Formula, Symmetry, Case, Theory, Volume [Å³ per atom], measured
Lu2Zn17, R-3m, +0.8% biaxial strain in the (0001) plane, r2SCAN, 15.3, unstrained Lu2Zn17 (R-3m): volume 15.85 Å³/atom (diffraction)
SrZrN2, "R-3m, No. 166", -, PET-OMat-S (machine-learned potential), 14.7, -
TaCu, P4/mmm, -, r2SCAN, 14.8, -
MgCdZn2O4, P3m1, +1% uniaxial strain along [11-20], PET-OMAD-S (machine-learned potential), 12.9, -